Computed values

AM05 gives TiWPtAl$_{3}$ (Amm2) a DOS within ~0.2 eV of E$_{F}$ of 0.372 states/eV per atom. Experiment gives unstrained BeO (P63mc) a band gap of 10.6 eV. MVS gives BeO (F-43m) (+1.5% biaxial strain in the (001) plane) a calculated energy gap of 7.66 eV. DFT-r2SCAN predicts that Mn3Co4Ge2 (P-3m1) has a DOS within ~0.2 eV of E$_{F}$ of 0.476 states/eV per atom, a spin polarization P close to the Fermi level of 0.88 %, an arithmetic mean of the Voigt and Reuss shear moduli of 81.48 GPa, a Hill-averaged Young's modulus of 204.4 GPa, an elastic tensor component C$_{11}$ of 246.6 GPa and an elastic tensor component C$_{12}$ of 80.48 GPa. As measured, Ag (P63/mmc) has a volume of 18.04 Å³/atom (diffraction). PET-OMAD-S (machine-learned potential) gives 4H-Ag a mean atomic volume of 16.6 Å³ per atom.